Simulation summary

vdW-DF-C09 predicts that Ta3PdZn2 [P4/mmm] has a D(E) averaged from about 0.4 eV below to about 0.4 eV above EF of 0.861 states/eV per atom. AM05 predicts that PdRhTi₄ [P4/mmm] has an average volume per atom of 15.2 Å^3/atom. MACE-MPA-0 (machine-learned potential) predicts that Cd₃Mg₃Se₅Te [P3m1] (uniaxial [0001] strain of -2.4%) has a lowest zone-center optical phonon frequency (negative if imaginary) of 23.46 cm⁻¹. DFT (PBEsol) gives CaSrS₂ [R-3m] a Debye temperature from elastic constants of 385.8 K. r2SCAN meta-GGA predicts that Ni₄SeTe₃ [R3m] has a calculated density of 6.730 g/cm3, a mean nearest-neighbour (NN) spacing of 2.381 angstrom, a cell parameter a of 3.923 angstrom, a c lattice constant of 38.69 angstrom and a ⟨dNN⟩ (Ni site, 4-fold coordination) of 2.415 angstrom. r2SCAN meta-GGA gives PdAgAu₆ [Cmmm] (using the Au₆LiAg cell parameters) a lowest zone-center optical phonon frequency (negative if imaginary) of 56.52 cm⁻¹. SevenNet-0 (machine-learned potential) gives La2Zn3Hg3Si2 [C2] a K0 of 60 GPa. When SnCo2Sc (Fm-3m) at ambient pressure is measured, the volume is 14.81 Å³/atom (diffraction). PET-OMat-S (machine-learned potential) predicts that Heusler SnCo₂Sc (under 15 GPa pressure) has an average volume per atom of 13.7 Å^3/atom. r2SCAN meta-GGA predicts that cubic hafnium(IV) nitride [I-43d] (uniaxial [110] strain of +1.5%) has a lowest zone-center optical phonon frequency (negative if imaginary) of 88.12 cm⁻¹, an average high-frequency dielectric constant of 10.05 and a polarization-averaged long-wavelength refractive index of 3.170. DFT (PBEsol) predicts that BeNaSb [P-6m2] has a lowest zone-center optical phonon frequency (negative if imaginary) of 103.9 cm⁻¹. rVV10 gives carbon ditelluride [Ibam] a lowest zone-center optical phonon frequency (negative if imaginary) of 40.91 cm⁻¹. HSE06 hybrid DFT predicts that Zn₄Hg₂TeSSe₄ [C2] has a cell parameter a of 5.863 angstrom, a unit cell dimension b of 17.77 angstrom, a c lattice constant of 5.862 angstrom, a calculated density of 6.189 g/cm3, a mean nearest-neighbour (NN) spacing of 2.484 angstrom and a β (conventional cell) of 90.20 deg.